First-principles data

1. WTi2VC4 (Pmm2): SevenNet-l3i5 (machine-learned potential) V/N 10 Å^3/atom
2. WZ InP: vdW-DF-cx (remark: without LO-TO splitting) maximum zone-center phonon frequency (no LO-TO splitting) 324 cm-1 [measured: InP (zinc blende, F-43m): highest zone-centre phonon = 305 cm⁻¹ (single crystal, 300 K, Raman scattering)]